Simulation summary

When tetragonal In1 Pd5 Zr4 [P4/mmm, no. 123] (+2% strain applied along the [110] axis) is calculated with HSE06 hybrid DFT, the volume is 19 Å³/atom.

When rhombohedral Cd7 S1 Se4 Te2 [R-3m, no. 166] is calculated with r2SCAN meta-GGA, the volume is 24 Å³/atom.

When unstrained Ta (Im-3m) is measured, the volume is 18.01 Å³/atom (diffraction). We ran EAM (force field) on alpha-Ta (biaxial ε_∥ = -0.5%, (111) plane) and found that its volume is 18 Å³/atom.

Experimentally, C14H4F6N4 (P-1) has a volume of 11.05 Å³/atom (100 K, diffraction). When triclinic C14H4F6N4 [P-1, no. 2] is calculated with rVV10, the volume is 11 Å³/atom.